| Crystal | Space group | System | Functional | Remark | Result | measured |
|---|---|---|---|---|---|---|
| calcium ferrite-type CaAl2O4 | Pnma | - | r²SCAN | - | theoretical smallest direct gap 5.47 eV | - |
| Sc₅AsS₅ | C2/m, #12 | - | r²SCAN | - | net spin moment 0.00 μB/atom | - |
| alpha-MoMnO₄ | - | double counting: following, bands: pbesol, kelvin: 600, wavelength: 633 | PBEsol+DMFT at 600 K with no U on the anions, paramagnetic, at long wavelengths | - | long-wavelength index of refraction from dynamical mean-field theory 2.153 | MoMnO4 (C2/m): refractive index = 2.11 (mean index, strongly birefringent) |
| Zn₉Mn₃P₈O₃₂ | P1̄, #2 | (111) facet | r2SCAN+U | - | E_surf 0.93 J/m² | - |
| In₄NiPr | Cmcm, #63 | - | r²SCAN | - | bulk elastic modulus 74 GPa | - |
| ZnMg₄Se₅ | I4̄, #82 | bands: hse06, direction: fastest, kelvin: 300, field: 100, length: 50 | ensemble Monte Carlo (on r2SCAN's valleys corrected by HSE06) | - | electron ⟨v⟩ over the first 50 nm travelled at F = 100 kV/cm 1.98 10⁷ cm/s; Monte Carlo electron mobility along the field 410 cm2/V·s | - |
| V₂FeAg₃O₈ | C2/c, #15 | - | HSE | - | average volume per atom 13.1 A^3/atom | volume = 12.84 Å³/atom (293 K, diffraction) |
| hexagonal NbB₂ | - | - | r²SCAN | - | phonon-limited resistivity at 300 K along the most conductive direction (r2SCAN, with any spin-orbit correction) 9.86 uOhm cm | - |
| AlMnPt₂ | I4/mmm, #139 | - | r²SCAN | - | photon-energy span of the hyperbolic band 0.00 eV; chroma 4; L* 80; redness (a*) 1; yellowness (b*) 4; minimum ħω_p over polarizations 2.64 eV | - |
| delafossite ScAgO₂ | - | - | G0W0@r2SCAN, before the exciton | - | theoretical fundamental gap from G0W0 without electron–hole interaction 3.74 eV | - |
| zabuyelite (Li₂CO₃) | - | - | BSE on r2SCAN | - | C K-edge XLD 26.90 Mb; energy of the first C K-edge peak below the conduction band minimum (BSE) 6.6 eV | - |
| Hf₄C₃ | C2/m, #12 | - | r²SCAN | - | bulk elastic modulus 194 GPa | - |
| TiHfN | Cmmm, #65 | - | r2SCAN, for the best-conducting or the mean polarisation | above a zero of ε1 at 1.61 eV that is too damped to count | first plasmon energy E_p (best-conducting or mean polarisation) 14.92 eV | - |
| HfAsH | P6̄m2, #187 | (202̄1) facet | r2SCAN+rVV10 | - | E_surf 1.86 J/m² | - |
| parkerite-type Bi₂Rh₃S₂ | - | - | r²SCAN | - | bulk elastic modulus 70 GPa | - |
| InLa₄Sb₂ | I4̄2d, #122 | - | r2SCAN+rVV10 | - | E_p,mid/E_p,max of the three principal plasma energies 0.94; flat-surface solar absorptance 54 %; light transmittance τ_v of a layer of thickness 10 nm under daylight illumination 35 %; negative of the ratio of the real to the imaginary part of the permittivity at 633 nm 0.00; reflectivity at 633 nm 39 %; 633 nm reflectivity contrast between light polarizations 2 points | - |